Calculated properties

We ran DFT-LDA on Fe4CoAl5 (P4/mmm) and found that its mean atomic volume is 11.1 Å³ per atom.

When wurtzite-derived N₃PZn₂ ((001) biaxial strain, ε = +2%) is calculated with DFT (PBEsol), the calculated band-gap energy is 2.56 eV. Experimentally, unstrained N3PZn2 (Cmc21) has a band gap of 3.8 eV (powder, 295 K, diffuse reflectance).

When B₂Ni₄PdPt (Amm2, no. 38) ((001) biaxial strain, ε = -0.8%) is calculated with DFT (PBEsol), the near-Fermi-level density of states (DOS, window half-width ≈ 0.2 eV) is 0.657 states/eV per atom, the elastic strain energy is 1.143 meV/atom and the mean in-plane stress σ∥ (positive = tensile) is -2.254 GPa.

When B₂Ba₂CaO₆ (R3̄m, no. 166) is calculated with WC, the electron effective mass is 0.50 m₀.

We ran r2SCAN+D3(BJ) on NbSSe₂Sn₂Te₃ (Cm, no. 8) and found that its K0 is 27 GPa.

We ran DFT (PBEsol) on CoK₂Te₂ (Ibam, no. 72) (spin-unpolarized) and found that its mean atomic volume is 31.9 Å³ per atom.

When CdPbSe₂ (I4̄2d, no. 122) is calculated with SOGGA, the electron effective mass is 0.46 m₀.

When B₄CCl₆O (R3m, no. 160) (at p = 1.5 GPa) is calculated with HSE06+D3 (remark: doubtful: the result may have an error that comes from the set-up or the analysis), the electron effective mass is 1.87 m₀.

We ran DFT (PBEsol) on CoCuPt₂ (P4/mmm, no. 123) and found that its near-Fermi-level density of states (DOS, window half-width ≈ 0.2 eV) is 0.743 states/eV per atom, its mean magnitude of the group velocity on the Fermi surface is 4.268 10⁵ m/s, its spin polarization near the Fermi level is -41.84 %, its isotropic shear modulus μ (Hill approximation) is 102.8 GPa, its aggregate Young's modulus Y (VRH) is 269.8 GPa and its C11 is 425.8 GPa.

When C22H32S4 (P-1) is calculated with SCAN+rVV10, the reciprocal of the direction-averaged inverse hole effective mass is 2.014 m₀.

We ran r2SCAN meta-GGA on Ni₃Sb₄Sr₂ (P4̄m2, no. 115) and found that its near-Fermi-level density of states (DOS, window half-width ≈ 0.2 eV) is 0.472 states/eV per atom.

When C₂CrN₂W₃ (P3m1, no. 156) is calculated with HISS+SOC, the calculated band-gap energy is 0.00 eV.

When InPd₆ (R3̄, no. 148) is calculated with HSEsol, the calculated band-gap energy is 0.00 eV.

When D019 SnV₃ (P6₃/mmc, no. 194) is calculated with HISS, the near-Fermi-level density of states (DOS, window half-width ≈ 0.2 eV) is 0.646 states/eV per atom.

When BaO₆Pb₄Sr (Amm2, no. 38) is calculated with optB88-vdW (remark: doubtful: it includes the strain energy of another functional's geometry), the formation energy is -1.82 eV per atom.

We ran HSE06 hybrid DFT on AgCuS₃Sc₂Te (Cm, no. 8) and found that its formation energy is -1.17 eV per atom.

When CrB-type niobium monoboride (Cmcm, no. 63) is calculated with DFT (PBEsol), the near-Fermi-level density of states (DOS, window half-width ≈ 0.2 eV) is 0.239 states/eV per atom and the mean magnitude of the group velocity on the Fermi surface is 5.956 10⁵ m/s.

We ran OFR2 on Nb3C2N (Immm) and found that its near-Fermi-level density of states (DOS, window half-width ≈ 0.2 eV) is 0.385 states/eV per atom.

When C15 Fe₂Hf (Fd3̄m, no. 227) is calculated with HSE06 hybrid DFT, the K0 is 144 GPa.

When Si2S3Se (P1) (Cm order) is calculated with HSE06+D3, the calculated band-gap energy is 3.71 eV.

We ran r2SCAN meta-GGA on Cl₆InSb (C2/m, no. 12) (remark: doubtful) and found that its electron effective mass is 0.49 m₀.

We ran r2SCAN meta-GGA on In8P3Sb5 (Cm) (Cm order with 46% unlike pairs) and found that its mean atomic volume is 31.5 Å³ per atom.

When F₆MoV (R3̄, no. 148) is calculated with EV93, the largest local magnetic moment (spin contribution) is 2.476 μ_B.

When K₄S₄Th (C2/m, no. 12) is calculated with mBEEF, the calculated band-gap energy is 2.29 eV.

We ran r2SCAN meta-GGA on Mg5ZnS4Te2 (P3m1) and found that its formation energy is -1.27 eV per atom.

When CaCoS2O8 (C2/m) is calculated with r2SCANh, the calculated band-gap energy is 3.71 eV.

When Mg₃Se₅TeZn₃ (P3m1, no. 156) is calculated with DFT (PBEsol), the electron effective mass is 0.14 m₀.

We ran rVV10 on UIr6Ge6 (P6/mmm) (remark: not the ground state) and found that its near-Fermi-level density of states (DOS, window half-width ≈ 0.4 eV) is 0.663 states/eV per atom, its spin polarization near the Fermi level is 39.12 % and its largest local magnetic moment (spin contribution) is 1.859 μ_B.

We ran PET-MAD-S 1.6 (machine-learned potential) on Ca2GeS4 (P21/m) (+2.4% uniaxial strain along [001], other dimensions held) and found that its elastic strain energy is 3.442 meV/atom and its uniaxial normal stress (compression negative) is 1.908 GPa.

We ran DFT-LDA on CdPo (F-43m) and found that its isotropic shear modulus μ (Hill approximation) is 10.88 GPa, its aggregate Young's modulus Y (VRH) is 29.98 GPa, its C11 is 48.93 GPa, its C12 is 36.63 GPa, its C44 is 15.95 GPa and its Poisson's ratio (Voigt–Reuss–Hill average) is 0.377.

We ran HSE06+D3(BJ) on C₁₄H₁₀N₂ (P2₁/c, no. 14) (at p = 2 GPa) and found that its calculated band-gap energy is 3.26 eV.

When B₄N₅Sc (Imm2, no. 44) is calculated with r2SCAN meta-GGA, the optical reflectivity at a wavelength of 589 nm is 18.07 %, the 589 nm refractive index is 2.473, the extinction coefficient at 589 nm is 0.117, the 193 nm refractive index is 3.016 and the extinction coefficient at 193 nm is 0.960.